{"compound": "rutile molybdenum(IV) oxide", "measured": "volume 11.02 Å³/atom (diffraction)", "method": "PBEsol+U", "atomic volume [A^3/atom]": 11.0}
{"compound": "cubic iridium dioxide", "space_group": "Fm-3m", "system": "at the lattice parameters of HfO2", "method": "PBEsol", "net magnetization [μ_B/atom]": 0.00}
{"compound": "SrAl2TiO6", "space_group": "Imm2", "system": "-2% biaxial strain in the (010) plane", "method": "PBE", "atomic volume [A^3/atom]": 10.3}
{"compound": "monoclinic beryllium mercury zinc telluride BeHgZn2Te4", "space_group": "Pm", "method": "MACE-MPA-0 (machine-learned potential)", "atomic volume [A^3/atom]": 29.6}
{"compound": "orthorhombic gallium aluminum arsenide GaAl4As5", "space_group": "Imm2", "method": "GFN1-xTB (tight binding)", "atomic volume [A^3/atom]": 22.1}
{"compound": "TiTaCN", "space_group": "P4/mmm", "method": "r²SCAN", "N(E) within ~0.2 eV of E_F [states/eV per atom]": 0.359, "average v_F [10⁵ m/s]": 7.789}
{"compound": "AgCu2In", "space_group": "F-43m", "method": "PET-MAD-S 1.6 (machine-learned potential)", "C11 [GPa]": 105.3, "C12 [GPa]": 107.7, "C44 [GPa]": 39.80}
{"compound": "face-centered cubic nickel", "measured": "Debye temperature 450 K (face-centered cubic, calorimetric, low-temperature specific heat)", "method": "AM05", "Θ_D (elastic) [K]": 520.0}
{"compound": "FePtPd6", "space_group": "P4/mmm", "method": "RPBE", "N(E) within ~0.2 eV of E_F [states/eV per atom]": 1.123, "spin polarization ratio near the Fermi energy [%]": -26.85, "maximum local spin moment [μ_B]": 3.288}
{"compound": "α-sodium metaaluminate", "method": "LDA", "remark": "doubtful", "directionally averaged hole effective mass (harmonic mean) [mₑ]": 2.204}
{"compound": "orthorhombic sodium zinc bromide Na2ZnBr4", "space_group": "Pnma", "system": "(001) biaxial strain, ε = -0.8%", "method": "PET-OMat-S (machine-learned potential)", "strain energy E_s [meV/atom]": 0.267, "mean in-plane normal stress in the tension-positive convention [GPa]": -0.173}
{"compound": "tetragonal intermetallic Fe3CoMnNi", "space_group": "P4mm", "system": "+3.6% [001]/[110] shear strain", "method": "LDA (VWN)", "remark": "doubtful", "calculated band gap [eV]": 0.00}